Formula; Symmetry; System; Method; Remark; Result; measured
K3SmGa3B12S12I; P6322; -; B3LYP; 4f levels left out; calculated minimum direct band gap 3.82 eV; optical gap = 2.35 eV (diffuse reflectance)
cubic Laves phase SmRh2; -; -; HSE; 4f moments left out; net magnetization 0.0 μB per atom; saturation moment per atom = 0.11 μB (polycrystal, 2 K, vibrating sample magnetometry at 5 T)
Cr3Ir; Pm-3n; -; revPBE; -; mean atomic volume 13 Å^3/atom; volume = 12.71 Å³/atom (diffraction)
B2 RuAl; Pm-3m; -; vdW-DF-cx; -; compression modulus 218 GPa; bulk modulus = 208 GPa
hcp Zn; P63/mmc; -; r²SCAN; -; mean atomic volume 15 Å^3/atom; volume = 15.21 Å³/atom (diffraction)
rock-salt SrSe; Fm-3m, #225; -; r2SCAN+D3; -; "isotropic shear modulus 31.1 GPa; Young's modulus (isotropic average) 76.3 GPa; effective isotropic Poisson ratio 0.228; elastic stiffness coefficient c11 111 GPa; elastic stiffness coefficient c12 14.7 GPa; elastic stiffness coefficient c13 14.7 GPa"; -
Ba2BiInS5; Cmc2_1, #36; after r2SCAN+rVV10 structural relaxation; TASK; -; calculated bandgap energy 2.5 eV; band gap = 1.55 eV
Nb3Br8; R-3m, #166; -; r2SCAN0; -; "cell parameter a 7.091 angstrom; unit-cell parameter c 40.882 angstrom"; a = 7.08, c = 38.975 Å (β)
Li2Pd3B; P4_332, #212; -; vdW-DF3-opt2; -; mean atomic volume 13 Å^3/atom; volume = 12.83 Å³/atom (diffraction)
C14 NbFe2; -; -; rVV10; -; mean atomic volume 13 Å^3/atom; -
bcc Mo; -; -; BEEF-vdW; -; "longitudinal sound velocity 6.44 km/s; transverse speed of sound 3.45 km/s; TD 455 K"; longitudinal speed of sound = 6250 m/s (bcc), transverse speed of sound = 3350 m/s, or 3.35 km/s (bcc), Debye temperature = 450 K (bcc)
witherite (BaCO3); Pnma; -; BEEF-vdW; -; formation energy -2.3 eV/atom; formation enthalpy = -1213 kJ/mol (witherite, 298 K)
ScCo2; Fd-3m; -; GGA-PBEsol; -; cell parameter a 6.745 angstrom; a = 6.928 Å (MgCu2 type)
Bi2Hg3S2Cl8; C2/m; -; r²SCAN; -; formation energy -0.9 eV/atom; -
AlB2-type MnB2; P6/mmm; -; vdW-DF2; -; mean atomic volume 8 Å^3/atom; volume = 7.93 Å³/atom (diffraction)
TmPt2; Fd-3m; -; BEEF-vdW; -; mean atomic volume 19 Å^3/atom; volume = 17.97 Å³/atom (diffraction)
almandine (Fe3Al2Si3O12); -; -; r2SCAN+D4; -; μ_spin(Fe) 3.53 μ_B; -
CdCl2-type NiCl2; -; -; BEEF-vdW; -; μ_spin(Ni) 1.50 μ_B; ordered moment = 2.11 μB (for Ni)
spinel CdCr2O4; Fd-3m, #227; -; r2SCAN+D4; in its own antiferromagnetic order; net magnetization 0.0 μB per atom; -
colquiriite-type LiSrAlF6; -; -; SCAN; -; mean atomic volume 13 Å^3/atom; -
Li2SO4·H2O; P2_1, #4; -; PBE+D3; of the electrons alone, at long wavelengths; "refractive index 1.51; Δn 0.0389"; refractive index = 1.4743 (single crystal, at 667.8 nm, middle principal value, 298 K), size of the birefringence = 0.024 (single crystal, at 1064 nm)
zircon LuVO4; -; at the r2SCAN geometry; r2SCANh; -; calculated bandgap energy 4.2 eV; band gap = 3.8 eV (single crystal)
BN; F-43m, #216; -; BLYP; -; "highest Γ phonon frequency (with NAC) 1244 cm^-1; long-wavelength LO phonon frequency ωLO 1244 cm^-1"; zone-centre LO phonon = 1304 cm⁻¹ (cubic, polycrystal, 300 K, Raman)
orthorhombic CsPbBr3; -; after r2SCAN+rVV10 structural relaxation; PBE0; -; calculated minimum direct band gap 3.27 eV; -
BaGa2Si2O8; C2/c, #15; -; HSE; -; "cell parameter a 13.527 angstrom; unit-cell edge length b 13.287 angstrom; unit-cell parameter c 8.758 angstrom; β angle 100.74 deg"; -
half-Heusler HfPtSn; -; -; rev-vdW-DF2; -; formation energy -1.0 eV/atom; -
tetragonal ZnF2; -; -; LAK; without LO-TO splitting; highest Γ-point phonon frequency 532 cm^-1; highest zone-centre phonon = 522 cm⁻¹ (rutile, single crystal, B2g mode)
L21 Pd2ZrSn; -; -; optB88-vdW; -; formation energy -0.7 eV/atom; -
wurtzite-stannite Cu2MgSiS4; -; -; GGA-PBE; -; formation energy -0.7 eV/atom; -
BaTiSi3O9; P-6c2, #188; -; MS2; -; mean atomic volume 13 Å^3/atom; volume = 13.31 Å³/atom (diffraction)
demicheleite-(Cl) (BiSCl); -; -; optB88-vdW; -; formation energy -0.8 eV/atom; formation enthalpy = -207.5 kJ/mol (powder, 298 K, decomposition pressure measurements)
Mg48Si34O85(OH)62; Pm, #6; -; HSE06+D3; -; compression modulus 72 GPa; -